Computed values

We ran MS2 on CSi2 (space group P3m1) and found that its average DOS within approximately ±0.4 eV of the Fermi level is 0.137 states/eV per atom.

We ran GW (G0W0@PBE) on Ga3AlPAs3 (space group Amm2) and found that its computed E_g is 1.43 eV.

When NbMoSe3S (space group P3m1) (+1.5% biaxial strain in the (0001) plane) is calculated with GFN1-xTB (tight binding), the Fermi-level density of states is 1.165 states/eV per atom, the energy relative to the unstrained structure is 3.773 meV atom⁻¹ and the average in-plane stress (tensile positive) is 2.045 GPa.

We ran GFN1-xTB (tight binding) on α-gallium sesquioxide (space group R-3c) (+2% uniaxial strain along [0001]) and found that its volume per atom is 10.5 A^3/atom. In experiments on unstrained Ga2O3 (C2/m), the volume is 10.44 Å³/atom (273 K, diffraction).